Computed values

We ran a hydrogen-like model (on r2SCAN's band mass) on K in an interstitial position (K_i) in zinc blende CdS (F-43m) (remark: a hydrogen-like estimate) and found that its E_C − E_D is 0.03 eV and its energy separation between the deepest defect level and the nearest band edge is 0.03 eV. When YRuRh3Ge6 (Cmm2) (no spin) is calculated with DFT (r2SCAN), the calculated energy gap is 0.00 eV. We ran hybrid DFT (HSE06) on La3SnN2 (C2/m) and found that its calculated energy gap is 0.00 eV. We ran DFT (r2SCAN) on MnPd5 (P-62m) and found that its average energy of a set of vacancies is 1.18 eV. We ran DFT (r2SCAN) on β1-NiZn (101) (nonmagnetic calculation) and found that its specific surface energy is 1.67 J/m2. When interstitial C in Al8Ge (I4/mmm) is calculated with DFT (r2SCAN) (remark: sensitive to the k-mesh), the C binding energy (one added atom) is -1.33 eV. When a neutral Ni vacancy in Cs2NiO2 (I4/mmm) is calculated with r2SCAN+U, the vacancy-induced Δμ_tot is 2 μB. When Ta2ReSeS5 (Cm) is calculated with DFT (r2SCAN), the mass density is 7.24 g cm⁻³, the energy above the lowest-energy combination of other phases is -3 meV per atom, the cohesive energy is 5.56 eV per atom and the density of states at the Fermi energy is 0.36 per eV per atom. When Hf5NiSn3 (11-22) (P6_3/mcm) (slab: large) is calculated with DFT (r2SCAN), the adsorption energy E_ads of C at the r2SCAN level is 0.83 eV. When B2 IrAl is calculated with DFT (r2SCAN), the mass density is 13.58 g cm⁻³, the energy above the lowest-energy combination of other phases is -130 meV per atom, the cohesive energy is 6.39 eV per atom and the density of states at the Fermi energy is 0.18 per eV per atom. Measurements on it find a density of 13.709 g/cm³ (X-ray). When Ru on W's site in 2H-WS2 (P63/mmc) is calculated with r2SCAN+rVV10, against HSE06's band edges, the E_C − E_D is 1.09 eV, the E_A − E_V is 1.36 eV and the energy separation between the deepest defect level and the nearest band edge is 0.48 eV. When Cs2HgCl2F2 (I4/mmm) is calculated with r2SCAN+rVV10, the elongation of the Wulff shape is 1, the flatness of the crystal's equilibrium form is 2.2, the fractional area of the dominant set of symmetry-equivalent faces on the Wulff polyhedron is 53 %, the average surface energy γ_avg of the Wulff particle is 0.22 J/m2, the formation energy E_f of 5 nm NPs is -2.077 eV per atom and the equilibrium morphology sphericity is 0.81. When La3Ru8B6 (111) (Fmmm) is calculated with DFT (r2SCAN) (remark: on (111), next to La and Ru), the dissociation barrier of adsorbed H2O (r2SCAN) is 0.05 eV, the energy of the H2O dissociation transition state with the r2SCAN functional is -0.85 eV and the r2SCAN energy of H2O fragments coadsorbed on neighboring sites is -2.30 eV. We ran DFT (r2SCAN) on BaZn(CN2)2 (Pbca) and found that its average volume per atom is 15.3 Å³/atom. Experiment gives it a volume of 15.29 Å³/atom (293 K, diffraction). We ran DFT (r2SCAN) on Dy3Rh2In3 (P-62m) and found that its heat of formation is -0.79 eV per atom. We ran DFT (r2SCAN) on MgHf2N3 (010) (Pnma) (remark: on (010), O next to Hf, H to N) and found that its r2SCAN energy of H2O fragments coadsorbed on neighboring sites is -1.23 eV. We ran r2SCAN+rVV10 on SnSi2O6 (C2/c) and found that its average volume per atom is 12.0 Å³/atom. When CuInSnSe4 (I-4) is calculated with hybrid DFT (HSE06), the calculated lowest direct bandgap is 1.43 eV, the calculated SOC-corrected band gap is 1.33 eV, the mass density is 5.30 g cm⁻³ and the energy above the lowest-energy combination of other phases is 5 meV per atom. In experiments on CuInSnSe4 (tetragonal), the band gap is 0.71 eV and the density is 5.58 g/cm³ (calculated from X-ray cell). We ran DFT (r2SCAN) on Ba3SnN (P4/mmm) (nonmagnetic calculation) and found that its mass density is 5.34 g cm⁻³, its cohesive energy is 3.51 eV per atom and its density of states at the Fermi energy is 1.239 per eV per atom. When L12 TaIr3 (Pm-3m) is calculated with DFT (r2SCAN), the average volume per atom is 14.8 Å³/atom. Measurements on it find a volume of 14.70 Å³/atom (diffraction). We ran DFT (r2SCAN) on Hf7Ir(P2O7)8 (P1) (remark: the magnetic order is undecided) and found that its maximum local magnetic moment is 0.47 μB, its saturation magnetization is 0.01 T and its E(lowest non-FM order) − E(FM) is 0.0 meV per magnetic atom. We ran r2SCANh on SrAu2In2 (Pnma) and found that its heat of formation is -0.65 eV per atom. When ZnCoFe4O8 (F-43m) is calculated with DFT (r2SCAN), the heat of formation is -1.57 eV per atom. When a neutral O vacancy in Hf3ZrO8 (I-42m) (O-rich) is calculated with DFT (r2SCAN), the energy of formation is 6.35 eV. When Ti3Sn7O20 (110) (Cmmm) is calculated with DFT (r2SCAN), the specific surface energy is 1.27 J/m2. We ran hybrid DFT (HSE06) on LaYO2(O2) (Cm) and found that its calculated energy gap is 5.54 eV. When the (100) surface of Ni2V2O7 (P21/c) is calculated with r2SCAN+U, the specific surface energy is 0.85 J/m2. We ran DFT (r2SCAN) on Y3Ga5O12 (110) (Ia-3d) and found that its VBM depth below vacuum is 5.97 eV. We ran DFT (r2SCAN) on Al35GeAs36 (P-3m1) and found that its heat of formation is -0.29 eV per atom. We ran DFT (r2SCAN) on Fe7Ni5 (Cmmm) and found that its maximum local magnetic moment is 3.02 μB, its saturation magnetization is 2.03 T, its unsigned degree of spin polarisation at E_F is 60 % and its E(lowest non-FM order) − E(FM) is 45 meV per magnetic atom. When Ni2SiO4 (Fd-3m) is calculated with hybrid DFT (HSE06), the maximum local magnetic moment is 1.72 μB, the saturation magnetization is 0.00 T and the E(lowest non-FM order) − E(FM) is -1 meV per magnetic atom. In experiments on Ni2SiO4 (Pnma), the ordered moment is 2.08 μB (for Ni, the larger of two sites' moments, at 2 K, by neutron diffraction, on a powder). We ran DFT (r2SCAN) on the (01-11) facet of Ga3O3(PO4) (R3m) and found that its specific surface energy is 1.47 J/m2.